{"compound": "ordered Nb0.5Ta0.5Al5", "space_group": "P312, no. 149", "method": "r2SCAN", "remark": "doubtful", "D(E) averaged from about 0.4 eV below to about 0.4 eV above E_F [states/eV per atom]": 0.455}
{"compound": "Pt4Ni2Ge2Si", "space_group": "Amm2", "system": "-3% biaxial strain in the (001) plane", "method": "PET-OMat-S (machine-learned potential)", "strain energy per atom [meV/atom]": 18.75, "average in-plane stress (tensile positive) [GPa]": -6.874}
{"compound": "coesite (silicon dioxide)", "system": "+1.5% biaxial strain in the (001) plane", "expt.": "unstrained SiO2 (C2/c): volume 11.39 Å³/atom (diffraction)", "method": "PBEsol", "volume [Å3/atom]": 11.9}
{"compound": "In4AlPSb4", "space_group": "P4mm, no. 99", "system": "at 8 GPa", "method": "RPBE", "remark": "doubtful", "D(E) averaged from about 0.2 eV below to about 0.2 eV above E_F [states/eV per atom]": 0.473}
{"compound": "ordered W0.25Mo0.75C", "space_group": "P63/mmc, no. 194", "system": "+2.4% biaxial strain in the (0001) plane", "method": "AM05", "D(E) averaged from about 0.4 eV below to about 0.4 eV above E_F [states/eV per atom]": 0.388}
{"compound": "CsLuC2O6", "space_group": "C2/c, no. 15", "system": "-1% uniaxial strain along [100]", "method": "r2SCAN", "m_e* [m0]": 1.05}
{"compound": "Ge2P2Te", "system": "2D form, +1.2% biaxial strain in its plane", "method": "PW91", "calculated electronic band gap [eV]": 0.00}
{"compound": "FeSi (iron monosilicide)", "space_group": "C2/m, no. 12", "method": "revPBE", "D(E) averaged from about 0.2 eV below to about 0.2 eV above E_F [states/eV per atom]": 0.621, "spin polarisation in the vicinity of the Fermi level [%]": -24.58, "maximum atom-resolved spin moment [μB]": 1.518}
{"compound": "TiSi2O6", "space_group": "C2", "system": "+2% biaxial strain in the (100) plane", "method": "HSE06+D3(BJ)-ATM", "calculated smallest direct gap [eV]": 6.117}
{"compound": "Mg2TiGeO6", "space_group": "R3, no. 146", "system": "+1% biaxial strain in the (0001) plane, other dimensions held", "method": "MACE-MPA-0 (machine-learned potential)", "strain energy per atom [meV/atom]": 2.818, "average in-plane stress (tensile positive) [GPa]": 4.272}
{"compound": "Pb2HfZrO6", "space_group": "Fm-3m, no. 225", "method": "AM05", "remark": "doubtful: it includes the strain energy of another functional's geometry", "formation energy from the elements [eV/atom]": -2.44}
{"compound": "Ti7NiSi8", "space_group": "Cm, no. 8", "method": "MACE-MPA-0 (machine-learned potential)", "formation energy from the elements [eV/atom]": -0.66}